Calculated properties

LiCl (P63/mmc) by mBEEF → calculated lowest direct bandgap 6.855 eV [measured: LiCl (Fm-3m): band gap = 9.4 eV]
Ge2S3 (R-3), [0001] axis strained uniaxially by +1% by HSE06 → calculated lowest direct bandgap 1.089 eV
MgAl2O4 spinel (Fd-3m) by MGGAC → calculated lowest direct bandgap 6.675 eV
La4N2S3 (C2/c), [010] axis strained uniaxially by +1.5% by HSE06 → calculated lowest direct bandgap 2.642 eV
HgZn2S3 (R3m) by r2SCAN50 → calculated lowest direct bandgap 4.408 eV
Al2GaInN4 (P-42m), (110) in-plane biaxial strain of +2.4%, no out-of-plane cell relaxation by MN15 → calculated lowest direct bandgap 4.387 eV
K4Na2PSb (P-6m2) by r²SCAN → calculated lowest direct bandgap 0.714 eV
F4La2S2Sr (I4/mmm), ε_biax = +1% in the (001) plane by GW (G0W0 from HSE06) → calculated lowest direct bandgap 3.715 eV